At the PBEsol+SOC level, LuN$_2$ in Fm$\bar{3}$m, No. 225 shows a computed VBM–CBM gap of 0.00 eV.

According to PBEsol, Pt$_5$NiAs in P4/mmm, No. 123 has a formation energy of -0.09 eV per atom.

At the PBEsol level, Sc3ZrPt2 in P4/mmm shows a cell volume per atom of 18.9 Å³ per atom.

At the r2SCAN level, Ge$_2$SeTe in Cm, No. 8 (+3% (001) biaxial strain, out-of-plane dimension fixed) shows a strain energy per atom of 9.642 meV per atom and an average of the two in-plane principal stresses (tension taken as positive) of 1.985 GPa.

According to r2SCAN, Pb$_6$CdSnSe$_8$ in P2/m, No. 10 (remark: doubtful) has an average electron effective mass of 0.15 m0.

According to TM, LuSiO in R$\bar{3}$m, No. 166 has a computed VBM–CBM gap of 0.63 eV.

At the MGGAC level, KIBr6 in P-1 (remark: doubtful) shows an average electron effective mass of 1.14 m0.

According to HSE06+D3, C$_4$H$_{12}$Al$_2$B$_{12}$Cl$_{12}$ in P2$_1$/c, No. 14 (pressure: 1 GPa) has a cell volume per atom of 14.4 Å³ per atom. Measurements on C4H12Al2B12Cl12 (P21/c) at ambient pressure find a volume of 15.47 Å³/atom (100 K, diffraction).

At the r2SCAN level, TiNi3Ge2 in P63/mmc shows a cell volume per atom of 12.6 Å³ per atom.

At the LAK level, ScGaAl$_2$O$_6$ in P$\bar{3}$m1, No. 164 shows a computed minimum direct band gap of 4.300 eV.

At the MACE-MPA-0 (machine-learned potential) level, TaNb$_4$N$_5$ in R$\bar{3}$m, No. 166 shows a cell volume per atom of 11.0 Å³ per atom.

At the PBEsol level, SiO2 in Cc (+1.5% biaxial strain in the (001) plane) shows a strain energy per atom of 0.800 meV per atom and an average of the two in-plane principal stresses (tension taken as positive) of 0.843 GPa.

At the LDA level, AgCuCdSiTe$_4$ in I$\bar{4}$, No. 82 ((001)-plane biaxial strain: -0.8%) shows a cell volume per atom of 28.0 Å³ per atom.

At the TM level, Zn$_3$Hg$_5$S$_8$ in Pm, No. 6 (fixed Zn$_3$Cd$_5$S$_8$ cell) shows a computed VBM–CBM gap of 0.35 eV.

According to PBEsol, Eu$_2$H$_3$Cl in P$\bar{3}$m1, No. 164 ((0001)-plane biaxial strain: +0.8%) has a net magnetic moment μ of 2.33 μB per atom.

According to r2SCAN, Ce$_2$Ir$_3$PdSi$_4$ in P$\bar{4}$m2, No. 115 (pressure: 7.5 GPa) has a spin polarization P close to the Fermi level of 29.47 % and a largest on-site spin moment of 0.599 μB.

According to vdW-DF-cx, CdTiBr$_6$ in R$\bar{3}$, No. 148 has a computed VBM–CBM gap of 1.10 eV.

According to LDA, Ti$_3$GaC in Pm$\bar{3}$m, No. 221 has a formation energy of -0.69 eV per atom.

According to HSE06+D3(BJ), C$_{18}$H$_8$N$_4$O$_2$ in C2/m, No. 12 (uniaxial strain ε = +1% along [100]) has a computed VBM–CBM gap of 2.82 eV.

At the HSE06 level, Sb$_4$SSe$_5$ in C2/m, No. 12 (-3.6% (001) biaxial strain, out-of-plane dimension fixed) shows a computed VBM–CBM gap of 0.00 eV.

At the PBEsol level, Ni$_2$MnGa in I4/mmm, No. 139 (pressure: 10 GPa) shows a cell volume per atom of 11.1 Å³ per atom.

At the r2SCAN+D3(BJ) level, Co2S in Cmcm (+3% shear strain between [001] and [100]) shows a density of states within about 0.2 eV of the Fermi energy of 0.861 states/eV per atom, a strain energy per atom of 4.971 meV per atom and a shear component of the stress tensor of 3.879 GPa.

At the r2SCAN level, InGa$_6$As$_5$Bi$_2$ in Imm2, No. 44 shows a cell volume per atom of 26.0 Å³ per atom.

At the r2SCAN level, HfSb in R3m, No. 160 shows a cell volume per atom of 24.2 Å³ per atom.